Calculated properties

Calculations on Na2TlSnBr6 (R3, No. 146) with DFT-HSE06 yield a calculated VBM–CBM gap of 0.62 eV.
Calculations on ZrNiBi (Pmma, No. 51) with r2SCAN+rVV10 yield a calculated VBM–CBM gap of 0.00 eV.
With DFT-HSE06, we obtain for LiAgSn2S4 (Fmm2, No. 42) a calculated VBM–CBM gap of 0.00 eV.
Calculations on beta-HfB2O5 with DFT-HSE06 yield a calculated VBM–CBM gap of 6.27 eV.
With DFT-HSE06, we obtain for C10H12Cl2N2Si (C2/c, No. 15) a calculated VBM–CBM gap of 4.57 eV.
Calculations on Li2Sr2Nb4O13 (I4/mmm, No. 139) with DFT-HSE06 yield a calculated VBM–CBM gap of 2.91 eV.
Calculations on Rb2HgV2O7 (R-3m, No. 166) with DFT-HSE06 yield a calculated VBM–CBM gap of 4.55 eV.
Calculations on Rb2Ni(SeO4)2·6H2O (P21/c) with DFT-HSE06 yield a calculated VBM–CBM gap of 5.56 eV.
Calculations on Cs3Ce2SnS6 (C2/m) with r2SCAN+rVV10 yield a calculated VBM–CBM gap of 0.00 eV.
Calculations on CoPdSb4 (P2/m, No. 10) with DFT-r2SCAN yield a calculated VBM–CBM gap of 0.00 eV.
Calculations on FrRb2PtO2 (Pnnm, No. 58) with DFT-HSE06 yield a calculated VBM–CBM gap of 1.64 eV.
Calculations on BiSc6S4 (Cmcm, No. 63) with DFT-HSE06 yield a calculated VBM–CBM gap of 0.00 eV.
Calculations on Rb2HoGaI6 (R-3, No. 148) with DFT-HSE06 (remark: 4f levels left out) yield a calculated VBM–CBM gap of 3.35 eV.
With DFT-HSE06, we obtain for KMnCl3 (Pnma) a calculated VBM–CBM gap of 5.54 eV.
Calculations on ScPtZnIn (F-43m, No. 216) with DFT-HSE06 yield a calculated VBM–CBM gap of 0.00 eV.
With DFT-HSE06, we obtain for Ge4Se3S (P-1) a calculated VBM–CBM gap of 1.45 eV. In experiments on GeS0.25Se0.75 (alloy, Pnma), the band gap is 1.27 eV (nanostructure, diffuse reflectance).